Q: What does r²SCAN+rVV10 give for La1 Rh1 Si2 in R-3m?
A: The calculated E_gap is 0.0 eV.
When La1 Rh1 Si2 (oC16 (CeNiSi2 type), Cmcm) is measured, the band gap is 0 eV (a metal, no gap).

Task: estimate the HISS+SOC result for Cl1 S1 Tl3 in C2/m.
Answer: calculated E_gap 0.5 eV

Task: estimate the HISS result for ordered InP₀.₄As₀.₆ in I-4m2 (in the In₅P₂Sb₃ lattice).
Answer: calculated E_gap 0.4 eV
Experimentally, InP0.4As0.6 (alloy, F-43m) has a band gap of 0.79 eV (film, 77 K, photoluminescence).

Q: What does GGA-PBEsol give for Cu3 In1 in Pm-3m (in the Cu₃Al lattice)?
A: The calculated E_gap is 0.0 eV.

Q: What does HSE06 give for 2H-MoTe₂ in P6₃/mmc?
A: The calculated E_gap is 1.2 eV.
As measured, MoTe2 (P63/mmc) has a band gap of 0.83 eV (2H hexagonal).

Task: estimate the optB88-vdW result for BaAl2Sn3 in P6/mmm.
Answer: calculated E_gap 0.0 eV

Task: estimate the HSE06 result for As1 Sb2 Sn1 in Pmm2.
Answer: calculated E_gap 0.0 eV

Task: estimate the PBEsol+DMFT result for In3 V1 Zr2 in R-3m (in the Zr₂VAl₃ lattice).
Answer: calculated E_gap 0.0 eV

Q: What does HSE06 give for B-type Y₂O₃ (sheared by +3.38% between the [100] and [010] axes)?
A: The calculated E_gap is 5.6 eV.
Measurements on unstrained Y2O3 (Ia-3) find a band gap of 5.5 eV.

Q: What does ωB97X give for SrAl2Te4 in I422 (-2.25% biaxial strain in the (001) plane)?
A: The calculated E_gap is 6.3 eV.

Q: What does HSE06 give for F7 K3 Zn2 in I4/mmm (+2.4% biaxial (100) strain at constant perpendicular cell length)?
A: The calculated E_gap is 6.5 eV.

Task: estimate the r²SCAN result for Fr2 Ga2 O1 Sb2 in C2/m.
Answer: calculated E_gap 0.5 eV

Q: What does r²SCAN give for Hf2 In3 Ir3 Mg3 Zr1 in Imm2?
A: The calculated E_gap is 0.9 eV.

Q: What does HSE06 give for ordered Ba₀.₂₅Sr₀.₂₅Ca₀.₅O in P4/mmm?
A: The calculated E_gap is 3.9 eV.

Q: What does mBJ give for Al1 Cs2 F6 Na1 in Fm-3m?
A: The calculated E_gap is 10.3 eV.

Q: What does mBEEF give for B2 Mn2 Rh1 in Cmmm?
A: The calculated E_gap is 0.0 eV.

Task: estimate the r²SCAN+D3(BJ) result for Ca1 Mg1 Si1 in P4/nmm.
Answer: calculated E_gap 0.2 eV
Experiment gives Ca1 Mg1 Si1 (Pnma) a band gap of 0.26 eV (photoemission).

Task: estimate the mTASK result for Li2CdI4 in P-42m (+2.4% biaxial strain in the (001) plane, other dimensions held).
Answer: calculated E_gap 4.4 eV

Q: What does r²SCAN+rVV10 give for As1 N1 O1 in Cc?
A: The calculated E_gap is 3.1 eV.

Q: What does HSE06 give for Ag3 Zn1 in Pmmm?
A: The calculated E_gap is 0.0 eV.

Q: What does mBEEF give for Al2 C1 N1 Sc4 in P-3m1?
A: The calculated E_gap is 0.0 eV.

Q: What does HSE03 give for Ba1 O3 Ti1 in R-3?
A: The calculated E_gap is 5.0 eV.
In experiments on Ba1 O3 Ti1 (P4mm), the band gap is 3.1 eV (powder, diffuse reflectance).

Q: What does GGA-PBEsol give for ordered GaMo₀.₅W₀.₅O₄F in P-4m2 (-1.6% axial strain in the [100] direction)?
A: The calculated E_gap is 3.2 eV.

Task: estimate the optB88-vdW result for N3 Ti1 W2 in R32.
Answer: calculated E_gap 0.0 eV

Task: estimate the r²SCAN result for Ga2 Mg1 N4 Sn1 in I-42m.
Answer: calculated E_gap 1.6 eV

Q: What does HSE06 give for Ag1 Cu1 Mg1 in P4/nmm?
A: The calculated E_gap is 0.0 eV.

Q: What does HSE06 give for Nb2Al3 in Fdd2?
A: The calculated E_gap is 0.0 eV.

Task: estimate the HSE06 result for Hf2 N4 Nb1 Zr1 in P3m1.
Answer: calculated E_gap 0.0 eV

Q: What does r²SCAN0 give for YPtSb in F-43m (-0.75% uniaxial strain along [111])?
A: The calculated E_gap is 1.5 eV.
In experiments on unstrained YPtSb (F-43m), the band gap is 0.16 eV (high-temperature resistivity).

Task: estimate the HSE06 result for Ag3 As1 in Pmmn.
Answer: calculated E_gap 0.0 eV

Task: estimate the LDA result for Mg4S2SeTe in Cm.
Answer: calculated E_gap 0.9 eV

Q: What does r²SCANh give for Ag1 Ga1 Ge1 S3 Se1 in P1?
A: The calculated E_gap is 2.7 eV.